Within revPBE, Sc (Im-3m) is found to have a V/N of 25.4 Å³/atom. When Sc (P63/mmc) is measured, the volume is 25.00 Å³/atom (diffraction).
BiNbO4 (bismuth niobium oxide) (Cmmm) (under 4 GPa) was studied in MACE-MPA-0+D3(BJ) (machine-learned potential), where its V/N equals 14.1 Å³/atom. As measured, BiNbO4 (P-1) at ambient pressure has a volume of 13.55 Å³/atom (diffraction).
AgIn (P-3m1) was studied in MACE-MPA-0 (machine-learned potential), where its V/N equals 21.8 Å³/atom.
Ag2PdH4 (silver palladium hydride) (I4/mmm) was studied in PET-OMAD-S (machine-learned potential), where its V/N equals 10.0 Å³/atom.
Within Stillinger-Weber (force field), Zn3S2Se (P3m1) (+2.4% biaxial strain in the (11-20) plane) is found to have a V/N of 21.4 Å³/atom.
Zn7Se2Te5 (R3m) (-1.6% biaxial strain in the (0001) plane) was studied in Stillinger-Weber (force field), where its V/N equals 26.2 Å³/atom.
Within DFT (PBEsol), austenitic GaMnNi2 (uniaxial [111] strain of +0.75%) is found to have a V/N of 11.7 Å³/atom.
MnCoSb4 (manganese cobalt antimonide) (P2/m) (uniaxial [100] strain of +1%) was studied in MACE-MPA-0 (machine-learned potential), where its V/N equals 21.2 Å³/atom.
Within SevenNet-l3i5 (machine-learned potential), SnSi2O6 (C2) (-1.2% biaxial strain in the (100) plane) is found to have a V/N of 14.5 Å³/atom.
Within DFT (PBEsol), CrAgSeTe (R3m) (-1.5% (0001) biaxial strain) is found to have a V/N of 22.0 Å³/atom.
Mn3TeO6 (R-3) (-1.5% biaxial strain in the (11-20) plane) was studied in r2SCAN meta-GGA (remark: not the ground state), where its V/N equals 11.9 Å³/atom. In the lab, unstrained Mn3TeO6 (R-3) shows a volume of 12.11 Å³/atom (293 K, diffraction).
Within PET-OMAD-S+D3(BJ) (machine-learned potential), Y2Sc4GaN7 (yttrium scandium gallium nitride) (I4mm) is found to have a V/N of 11.7 Å³/atom.
Within PET-MAD-S 1.6 (machine-learned potential), TaSc2AsN4 (P-6m2) is found to have a V/N of 11.1 Å³/atom.
Within LAK, cubic perovskite SnCsF3 is found to have a V/N of 21.7 Å³/atom. As measured, SnCsF3 (P21/c) has a volume of 22.72 Å³/atom (296 K, diffraction).
ordered WS0.5Se1.5 (P3m1) was studied in PBE+D3(BJ), where its V/N equals 19.2 Å³/atom.
AlB5P6 (Amm2) (under 6 GPa) was studied in r2SCAN+rVV10, where its V/N equals 15.0 Å³/atom.